Computed values

crystal; space group; case; functional; remark; calculated band gap [eV]; measured
monoclinic WMoSi₄; C2/m, no. 12; -; DFT-LDA; -; 0.00; -
CrSiTe3; R-3; -; rev-vdW-DF2; -; 0.40; band gap = 0.4 eV (layered rhombohedral R-3, single crystal, 300 K, UV-visible absorption)
rhombohedral Sb₂Se₂Te; R3m, no. 160; isolated sheet, 1 layer; HSE06@PBE; -; 1.10; -
rhombohedral YAlO₃; R3̄, no. 148; -; GW (G0W0 from PBE); -; 6.66; -
orthorhombic NbPS; Immm, no. 71; -; LDA (VWN); -; 0.00; band gap = 0 eV (a metal, no gap)
rutile GeO2; P42/mnm; (101) surface, 4.8 Å film; HSE06@PBE; -; 5.28; bulk GeO2 (rutile, P42/mnm): band gap = 4.68 eV
3R-MoS₂; -; -; HSE06@PBE; -; 1.38; -
orthorhombic Sc₂MgZnAl₂O₈; Imm2, no. 44; -; B3LYP; -; 6.15; -
zinc-blende InAs; F-43m; (110) surface, 10.9 Å film; DFT (PBE); -; 0.57; bulk InAs (F-43m): band gap = 0.36 eV
ε-In₂S₃; -; (0001)-oriented surface, 8.9 Å film; DFT (PBEsol); -; 1.70; bulk In2S3 (β, I41/amd): band gap = 2.0 eV
TiSnS₄; -; slab model of the (110) surface, about 8 Å thick (on the ordered crystal's own axes), with Te for the outermost S; HSE06 hybrid DFT; -; 0.77; -
Be2Br3Cl; Cm; -; HSE06@PBE; -; 6.71; -
monoclinic CuSb₄AlTe₈; C2/m, no. 12; -; HSE06 hybrid DFT; doubtful: the step to a band edge, which was taken from another method's bands, may not hold here; 0.00; -
delta-GaSe; -; -; PBE+D4; -; 0.82; GaSe (P63mc): band gap = 2.3 eV (film, 3 layers, 77 K, scanning tunnelling spectroscopy)
monoclinic Sc₂TiSiO₇; Cm, no. 8; -; DFT (PBE); -; 4.24; -
ThRhAl; P-62m; -; r2SCAN meta-GGA; -; 0.00; -